DFT results

Q: What does r2SCAN+SOC give for YMoN3 (P2_1/m)?
A: The undoped Seebeck coefficient with scattering by density of states (900 K) is -554 μV/K.

Task: estimate the r2SCAN meta-GGA result for Ag2GeTeO6 (P-31c) (at 300 K).
Answer: frequency below which heat is carried (50%) 169 cm-1 and frequency below which heat is carried (90%) 345 cm-1

Task: estimate the r2SCAN meta-GGA result for La2SnO2S3 (Pnma).
Answer: rms displacement along one axis at 298 K (La) 0.078 Å, rms displacement along one axis at 298 K (Sn) 0.094 Å, rms displacement along one axis at 298 K (O) 0.086 Å and rms displacement along one axis at 298 K (S) 0.118 Å

Q: What does r2SCAN+U+rVV10 give for CsCoCl3 (P6_3/mmc)?
A: The energy above hull is 0.0 meV/atom and the density is 3.75 g/cm³.

Task: estimate the r2SCAN meta-GGA result for Ca2MoO5 (C2).
Answer: powder d 2.10 pm/V, largest d with pump and harmonic polarised alike 4.26 pm/V and Miller ratio 0.127 pm/V

Task: estimate the r2SCAN meta-GGA result for KLi4NbO5 (P-1).
Answer: highest polar longitudinal frequency 816 cm-1

Q: What does r2SCAN+SOC give for hole carriers in Sb2TeS2 (R3m) (remark: The undoped crystal's own electrons and holes change the coefficient by 10 μV/K or more up to 10¹⁸ per cm³ at 600 K and up to 10¹⁹ at 900 K, and the second set's often at heavier doping and lower temperature too. Those values hang on the gap, and on giving electrons and holes the same relaxation time. r2SCAN usually makes a gap too narrow. HSE06 gives these bands a gap of 0.70 eV)?
A: The Seebeck coefficient at 600 K (doping 1e+18 per cm³) is 465 μV/K, the Seebeck coefficient at 600 K (doping 1e+19 per cm³) is 457 μV/K, the Seebeck coefficient at 600 K (doping 1e+20 per cm³) is 274 μV/K and the Seebeck coefficient at 600 K (doping 1e+21 per cm³) is 118 μV/K.

Task: estimate the r2SCAN meta-GGA result for CdP4 (P2_1/c).
Answer: electronic permittivity 11.3, ionic permittivity 10.8, refractive index 3.36, birefringence 0.292, reflectance below the gap 0.293 and electronic polarisability 19.1 Å³ per formula unit

Task: estimate the HSE06+SOC result for conduction electrons in Ba5P2O2 (Ima2).
Answer: Seebeck coefficient at 900 K (doping 1e+18 per cm³) -565 μV/K, Seebeck coefficient at 900 K (doping 1e+19 per cm³) -370 μV/K, Seebeck coefficient at 900 K (doping 1e+20 per cm³) -202 μV/K and Seebeck coefficient at 900 K (doping 1e+21 per cm³) -87 μV/K

Q: What does r2SCAN+rVV10 give for Rb2PtS2 (Immm) (at 300 K)?
A: The lattice thermal conductivity within one 100 nm grain (a) is 5.9 W/(m K), the lattice thermal conductivity within one 100 nm grain (b) is 1.3 W/(m K) and the lattice thermal conductivity within one 100 nm grain (c) is 1.4 W/(m K).

Task: estimate the r2SCAN meta-GGA result for Ba4Nb2O9 (P-3m1).
Answer: mean electronic permittivity 4.06

Q: What does r2SCAN meta-GGA give for Hf3Pd4Bi2Sb2 (I-42m)?
A: The largest longitudinal e is 0.10 C/m², the largest longitudinal d is 0.9 pC/N, the largest shear d is 2.4 pC/N, the size of hydrostatic d is 0.0 pC/N, the largest longitudinal g is 4.9 mV m/N and the largest thickness coupling k2 is 0.0 %.

Task: estimate the HSE06+SOC result for electrons in Sr6Y2Al4O15 (C2).
Answer: Seebeck coefficient at 900 K (doping 1e+18 per cm³) -527 μV/K, Seebeck coefficient at 900 K (doping 1e+19 per cm³) -331 μV/K and Seebeck coefficient at 900 K (doping 1e+20 per cm³) -150 μV/K

Task: estimate the r2SCAN meta-GGA result for Pr(SO4)(OH) (P2_1/c).
Answer: vibrational free energy (50 K) 115 meV/atom, vibrational free energy (100 K) 113 meV/atom, vibrational free energy (200 K) 104 meV/atom, vibrational free energy (298 K) 90 meV/atom, vibrational free energy (600 K) 14 meV/atom and vibrational free energy (1000 K) -135 meV/atom

Q: What does r2SCAN+SOC give for BiTeSe3 (P21/m) (remark: The undoped crystal's own electrons and holes change the coefficient by 10 μV/K or more up to 10²¹ per cm³ at 300 K, up to 10²¹ at 600 K and up to 10²¹ at 900 K, and the second set's often at heavier doping and lower temperature too. Those values, of which some even have their sign reversed, hang on the overlap, and on giving electrons and holes the same relaxation time. r2SCAN can close a real gap. HSE06 gives these bands no gap)?
A: The undoped Seebeck coefficient (third, 300 K) is -9 μV/K, the undoped Seebeck coefficient (third, 600 K) is -18 μV/K and the undoped Seebeck coefficient (third, 900 K) is -23 μV/K.

Task: estimate the HSE06+SOC result for holes in Ba2AgBi (Fm-3m).
Answer: highest power factor over relaxation time (with a coefficient of at least 100 microvolt per K, 300 K) 18 ×10¹⁰ W/(m K² s) and highest power factor over relaxation time (with a coefficient of at least 100 microvolt per K, 600 K) 59 ×10¹⁰ W/(m K² s)

Q: What does r2SCAN+SOC give for AgHg2InS4 (Cm) (remark: The undoped crystal's own electrons and holes change the coefficient by 10 μV/K or more up to 10¹⁹ per cm³ at 300 K, up to 10²⁰ at 600 K and up to 10²⁰ at 900 K, and the second set's often at heavier doping and lower temperature too. Those values, of which some even have their sign reversed, hang on the gap, and on giving electrons and holes the same relaxation time. r2SCAN usually makes a gap too narrow. HSE06 gives these bands a gap of 0.68 eV)?
A: The undoped carriers of each sign (300 K) is 7.1e+17 per cm³, the undoped carriers of each sign (600 K) is 4.7e+18 per cm³ and the undoped carriers of each sign (900 K) is 1.3e+19 per cm³.

Q: What does HSE06+SOC give for Ca3In2As4 (Pnnm)?
A: The undoped conductivity over relaxation time (a, 600 K) is 0.00077 ×10¹⁸ per Ω m s, the undoped conductivity over relaxation time (a, 900 K) is 0.018 ×10¹⁸ per Ω m s, the undoped conductivity over relaxation time (b, 600 K) is 0.00045 ×10¹⁸ per Ω m s, the undoped conductivity over relaxation time (b, 900 K) is 0.011 ×10¹⁸ per Ω m s, the undoped conductivity over relaxation time (c, 600 K) is 0.00066 ×10¹⁸ per Ω m s and the undoped conductivity over relaxation time (c, 900 K) is 0.021 ×10¹⁸ per Ω m s.

Task: estimate the r2SCAN meta-GGA result for TaCoGe (F-43m).
Answer: elastic constant (C11) 354 GPa, elastic constant (C12) 132 GPa and elastic constant (C44) 118 GPa

Q: What does r2SCAN meta-GGA give for MgZr3N4 (I4/mmm)?
A: The rms displacement along one axis at 298 K (Mg) is 0.068 Å, the rms displacement along one axis at 298 K (Zr) is 0.052 Å and the rms displacement along one axis at 298 K (N) is 0.060 Å.

Task: estimate the r2SCAN+SOC result for electrons in Na3Ca2TaO6 (Fddd).
Answer: Seebeck coefficient at 600 K (doping 1e+18 per cm³) -675 μV/K, Seebeck coefficient at 600 K (doping 1e+19 per cm³) -477 μV/K, Seebeck coefficient at 600 K (doping 1e+20 per cm³) -286 μV/K and Seebeck coefficient at 600 K (doping 1e+21 per cm³) -124 μV/K

Q: What does HSE06+SOC give for hole carriers in BaAg2SnSe4 (I222)?
A: The Seebeck coefficient at 300 K (doping 1e+18 per cm³) is 368 μV/K, the Seebeck coefficient at 300 K (doping 1e+19 per cm³) is 181 μV/K and the Seebeck coefficient at 300 K (doping 1e+20 per cm³) is 54 μV/K.

Q: What does PBEsol+SOC give for Mg2Pt5B (I4mm)?
A: The plasma energy is 3.8 eV, the root mean square Fermi speed is 0.47 ×10⁶ m/s, the coupling weighted logarithmic mean phonon energy is 12 meV, the coupling weighted root mean square phonon energy is 22 meV, the lambda times mean square phonon energy is 100 meV² and the phonon energy below which half of lambda lies is 11 meV.

Q: What does r2SCAN meta-GGA give for CaCu2SiS4 (I-42m)?
A: The hole Frohlich coupling is 1.21, the hole polaron binding is 41 meV, the hole polaron mass is 1.1 m_e and the mean longitudinal polar phonon is 33 meV.

Q: What does r2SCAN meta-GGA give for CuInGeS4 (I-4)?
A: The strongest Raman line is 295 cm-1, the strongest Raman line percent of area is 47, the strongest Raman line efficiency is 5400 ×10⁻⁹ per cm per sr, the total Raman efficiency is 12000 ×10⁻⁹ per cm per sr and the mean electronic permittivity is 6.66.

Task: estimate the r2SCAN+SOC result for conduction electrons in SrSnF6 (Fm-3m).
Answer: Seebeck coefficient at 300 K (doping 1e+18 per cm³) -450 μV/K, Seebeck coefficient at 300 K (doping 1e+19 per cm³) -256 μV/K, Seebeck coefficient at 300 K (doping 1e+20 per cm³) -94 μV/K and Seebeck coefficient at 300 K (doping 1e+21 per cm³) -22 μV/K

Q: What does HSE06+SOC give for conduction electrons in kesterite Ag2ZnGeS4?
A: The Seebeck coefficient at 300 K (doping 1e+18 per cm³) is -290 μV/K, the Seebeck coefficient at 300 K (doping 1e+19 per cm³) is -119 μV/K and the Seebeck coefficient at 300 K (doping 1e+20 per cm³) is -31 μV/K.

Q: What does r2SCAN meta-GGA give for SrAuF6 (P-1) (at 300 K)?
A: The frequency below which heat is carried (50%) is 58 cm-1 and the frequency below which heat is carried (90%) is 359 cm-1.

Task: estimate the HSE06+SOC result for Zr2Pd2InBi (I-42d).
Answer: undoped carriers of each sign (300 K) 8e+14 per cm³, undoped carriers of each sign (600 K) 6e+17 per cm³ and undoped carriers of each sign (900 K) 7.4e+18 per cm³

Measurements on PbZr0.6Ti0.4O3 (alloy, R3m) find a refractive index of 2.45 (film, at 800 nm, ellipsometry).
Task: estimate the r2SCAN meta-GGA result for Pb5Zr3Ti2O15 (R3m).
Answer: refractive indices for light polarised (across c) 2.468 and refractive indices for light polarised (along c) 2.368

Task: estimate the r2SCAN meta-GGA result for Li2O (P4_2/mnm) (at 600 K).
Answer: frequency below which heat is carried (50%) 192 cm-1 and frequency below which heat is carried (90%) 393 cm-1

Q: What does r2SCAN meta-GGA give for La3NiInS7 (P6_3)?
A: The mean on site force constant (La) is 112 N/m, the mean on site force constant (Ni) is 73 N/m, the mean on site force constant (In) is 179 N/m and the mean on site force constant (S) is 104 N/m.